Simulation summary

Crystal  Space group  System  Method  Remark  Result  experiment
NbCdBr4  C2/m  -  rVV10  doubtful: it relaxed to a cell whose proportions differ from the given one's by over 8%  DOS near EF (about ±0.2 eV) 0.474 states/eV per atom; Hill shear modulus 8.50 GPa; Young's modulus (Voigt–Reuss–Hill average) 21.25 GPa; νH 0.249  -
LaLuTa2O8  #5  -  DFT (PBEsol)  -  volume 13 Å^3/atom  -
HgSb2S4  #12  -  DFT (PBEsol)  -  volume 24 Å^3/atom  -
Ba4N2HBr  #166  -  DFT (r2SCAN)  -  low-frequency dielectric constant 54  -
HfZr3S3Se5  P3m1  -  MACE-MPA-0+D3(BJ) (machine-learned potential)  without LO-TO splitting  top zone-centre optical mode 308 cm^-1  -
L12 PtCu3  -  +2% strain applied along the [110] axis  hybrid DFT (HSE06)  without LO-TO splitting  top zone-centre optical mode 224 cm^-1  -
RbAgMgCl4  #107  -  optB88-vdW  -  hole effective mass (harmonic mean over directions) 2.579 m₀  -
ordered AlSiAs0.25P0.75  #8  -  DFT (PBEsol)  doubtful  low-frequency dielectric constant 12  -
CaMgTl2Br6  #148  -  DFT (PBEsol)  -  volume 31 Å^3/atom  -
BaPbI  #166  -  MACE-MPA-0+D3(BJ) (machine-learned potential)  -  volume 43 Å^3/atom  -
CsAu  #63  -  DFT (r2SCAN)  -  volume 40 Å^3/atom  CsAu (Pm-3m): volume 38.60 Å³/atom (293 K, diffraction)
ordered KNa0.5Li0.5S  #115  -  DFT (PBEsol)  -  polarization-averaged long-wavelength refractive index 1.910; double refraction (ne − no) -0.009  -
Hf2Ti2O  #164  -  hybrid DFT (HSE06)  -  DOS near EF (about ±0.2 eV) 0.573 states/eV per atom  -
Ta2NbGe6  #21  -  DFT (r2SCAN)  -  volume 16 Å^3/atom  -
Co2NiAl3  #123  with the lattice vectors of Co2PtAl3  DFT (r2SCAN)  -  minimum optical phonon frequency ω_min at the Γ point (imaginary modes negative) 130.8 cm^-1  -
In2Al3GaAs4P2  #8  pressure: 2 GPa  PET-OMat-S+D3(BJ) (machine-learned potential)  -  volume 23 Å^3/atom  -
LiCuSc2Se4  I-42m  -  hybrid DFT (HSE06)  without LO-TO splitting  top zone-centre optical mode 313 cm^-1  -
BaHfF6  R-3m  -  DFT (PBEsol)  -  ⟨ε∞⟩ 2.470; polarization-averaged long-wavelength refractive index 1.571; double refraction (ne − no) 0.032  -
beta-TaNO  #14  -0.8% biaxial strain parallel to (010)  DFT (r2SCAN)  -  distance from oxygen to the furthest atom in its first coordination sphere 2.154 Å; strain component in the direction normal to (010) 0.538 %  -
LaZr2Ir2  #139  -  MS2  -  DOS near EF (about ±0.2 eV) 0.733 states/eV per atom  -
Mg3GeS4  #121  with the lattice vectors of Mg3GeSe4  WC  -  theoretical band gap 1.6 eV  -
In4AsBi3  #215  -  DFT (r2SCAN)  -  volume 36 Å^3/atom  -
Ta2MoSe4Te2  #156  -1.2% strain applied along the [11-20] axis  rVV10  -  theoretical band gap 0.0 eV  -
BaPb3O4  #107  with the lattice vectors of SrPb3O4  DFT (PBEsol)  doubtful: it relaxed to a cell whose proportions differ from the given one's by over 8%  minimum optical phonon frequency ω_min at the Γ point (imaginary modes negative) 59.82 cm^-1  -